Formula & Symmetry & System & Method & Result & experiment \\
\hline
CdMgSn2O6 (cadmium magnesium tin oxide) & R3 & ε_biax = +2.4% in the (11-20) plane & MACE-MPA-0 (machine-learned potential) & energy relative to the unstrained cell 9.299 meV/atom; mean in-plane stress, positive in tension 4.778 GPa & - \\
TiReGe (titanium rhenium germanide) & P-62m & - & SevenNet-0 (machine-learned potential) & volume 15 Å³/atom & - \\
SnWS3Se & P3m1 & - & r²SCAN+D3(BJ) & density 6.377 g/cm³; mean distance to the nearest neighbour 2.518 Å; lattice constant a 3.403 Å; lattice constant c 12.40 Å; mean distance from the W site to its 6 nearest neighbours 2.508 Å & - \\
Sr3PCl3 & Pm-3m & at the lattice parameters of Ca3PCl3 & GW (G0W0@PBE) & computed band gap 1.9 eV & - \\
ordered FeGa1.5Al1.5 & P2/m & ε_biax = +0.5% in the (001) plane & PET-OMat-S (machine-learned potential) & volume 16 Å³/atom & - \\
sodium lanthanum titanate (NaLaTi2O6) & P4/mmm & under +1.8% shear between [100] and [001] & PBE & energy relative to the unstrained cell 0.983 meV/atom; shear stress 1.462 GPa & - \\
cubic strontium titanate & Pm-3m & - & r2SCAN & Poisson's ratio (Hill average) 0.226; longitudinal speed of sound in a polycrystal 8.257 km/s; transverse speed of sound in a polycrystal 4.916 km/s; elastic Debye temperature 707.8 K & Poisson's ratio = 0.226 (perovskite, 298 K, Hill average of single-crystal elastic constants, ultrasonic pulse), longitudinal speed of sound = 8.03 km/s (perovskite structure, polycrystal), transverse speed of sound = 4.778 km/s (perovskite, 298 K, Hill average of single-crystal elastic constants, ultrasonic pulse), Debye temperature = 515 K (from heat capacity below 9 K, on a single crystal) \\
beta-silicon nitride & - & ε_biax = +2% in the (10-10) plane & GFN1-xTB (tight binding) & computed smallest direct gap 5.184 eV & unstrained Si3N4 (Fd-3m): band gap = 4.85 eV (powder, soft X-ray emission and absorption) \\